First-principles data

Q: What does PBEsol give for Br2 Cl2 I4 K3 Rb1 (space group P1)?
A: The V/N is 39 Å³ per atom.

Task: estimate the vdW-DF-cx result for Li5 O5 V1 (space group C2/m).
Answer: V/N 9 Å³ per atom

Task: estimate the r²SCAN result for Be1 S2 Zn1 (space group Pmc21).
Answer: V/N 17 Å³ per atom

Q: What does r²SCAN give for ScAgSn (space group P63mc)?
A: The V/N is 22 Å³ per atom.
Experiment gives ScAgSn (P-62m) a volume of 20.94 Å³/atom (293 K, diffraction).

Task: estimate the r²SCAN+D3(BJ)-ATM result for Ga2 In1 Pd4 Sc1 (space group P4/mmm).
Answer: V/N 16 Å³ per atom

Q: What does PET-OMAD-S (machine-learned potential) give for Cl5 Cs2 In1 (space group I4mm)?
A: The V/N is 35 Å³ per atom.

Task: estimate the PET-OMAD-S (machine-learned potential) result for Mg4AuAl (space group I422).
Answer: V/N 20 Å³ per atom

Task: estimate the HSE06 result for B8 Cd1 Mg3 (space group P6/mmm).
Answer: V/N 10 Å³ per atom

Q: What does r²SCAN give for TaMo3 (space group Immm)?
A: The V/N is 16 Å³ per atom.

Task: estimate the HSE06+D3 result for B1 F1 Se1 (space group Amm2).
Answer: V/N 21 Å³ per atom

Q: What does PBEsol give for In1 Pd1 Sb1 (space group P4/nmm)?
A: The V/N is 22 Å³ per atom.

Q: What does PET-OMat-S (machine-learned potential) give for Pd4 Se1 (space group P-421c) (under biaxial strain of -1% in the (001) plane)?
A: The V/N is 16 Å³ per atom.

Q: What does LDA give for Ge1 Se5 Zn4 (space group I4)?
A: The V/N is 19 Å³ per atom.

Task: estimate the r²SCAN result for Mg1 O6 V2 (space group C2/m) (remark: doubtful: this method may have relaxed the cell to another structure than the given one).
Answer: V/N 13 Å³ per atom
Experimentally, it has a volume of 11.28 Å³/atom (diffraction).

Task: estimate the HSE06 result for α-AgGaO2 (space group R-3m) ([11-20] axis strained uniaxially by +1%).
Answer: V/N 12 Å³ per atom
In the lab, unstrained AgGaO2 (Pna21) shows a volume of 13.59 Å³/atom (293 K, diffraction).

Q: What does PBEsol give for As1 Br5 Cl1 Mg1 Rb1 (space group P1)?
A: The V/N is 33 Å³ per atom.